DFT results

1. BCa3N3 (P4/mmm): PBE computed widest gap near the Fermi level 0.561 eV, computed gap between filled and empty levels 0.561 eV
2. Cd2Mg5Te10Zn3 (Pm): SevenNet-l3i5 (machine-learned potential) volume 33.4 Å³/atom
3. Sb2Se2Te, neutral Se vacancy in a sheet, 35-atom host supercell, chemical potentials taken from the elemental phases: PBEsol defect formation energy 1.36 eV
4. BiSSbTe2 (R3m): PBE+D3(BJ) elastic constant C13 27.37 GPa, elastic constant C33 48.47 GPa, elastic constant C44 33.69 GPa
5. chalcopyrite CuInS2, (110) surface plane, thickness t = 5.8 Å: r²SCAN ionization energy 5.33 eV; vs experiment: CuInS2 (I-42d): ionisation energy 5.05 eV
6. O4Sn3Zn, 2D sheet: PBEsol lattice constant a 4.010 Å, lattice constant b 7.279 Å, mean distance to the nearest neighbour 2.086 Å, height between the outermost atoms 2.390 Å, mean distance from Zn to its 4 nearest neighbours 1.997 Å
7. SSeW, neutral S-on-W antisite defect in a sheet, 36-atom simulation cell: r²SCAN (remark: doubtful) electron affinity 4.37 eV
8. SnTeZr (P4/nmm), neutral interstitial Zr, 24-atom simulation cell: RPBE density of states within about 0.4 eV of the Fermi level 0.505 states/eV per atom
9. CdMgSe5Zn3 (Imm2), (100) surface plane, thickness t = 8.2 Å: HSEsol computed band gap 2.70 eV
10. CuInTe2 (C2/m): PET-OMAD-S (machine-learned potential) volume 23.9 Å³/atom; vs experiment: CuInTe2 (I-42d): volume 29.33 Å³/atom (diffraction)
11. Cu2Pt (C2/m), (100) surface plane, thickness t = 15.8 Å: PET-MAD-S 1.6 (machine-learned potential) surface energy 2.03 J/m2
12. rutile-type O2Zr (P4_2/mnm), (001) surface plane, thickness t = 8.2 Å: PBEsol computed band gap 2.97 eV; vs experiment: O2Zr (phase not stated): band gap 5.8 eV (gate oxide)
13. hcp Gd (P6_3/mmc), (0001) surface plane, thickness t = 8.7 Å: r²SCAN work function 3.67 eV; vs experiment: work function 3.3 eV ((0001) face, 295 K, angle-resolved photoemission with synchrotron radiation)
14. B20 NiSi (P213), Au substituting for Ni, 6.25% Au: PBEsol density of states within about 0.4 eV of the Fermi level 0.392 states/eV per atom
15. GeSSe (P3m1), 2D sheet, 1-layer slab: LDA (remark: doubtful) electron affinity 5.71 eV
16. CdS2Se2Zn3 (Pm): Stillinger-Weber (force field) volume 22.5 Å³/atom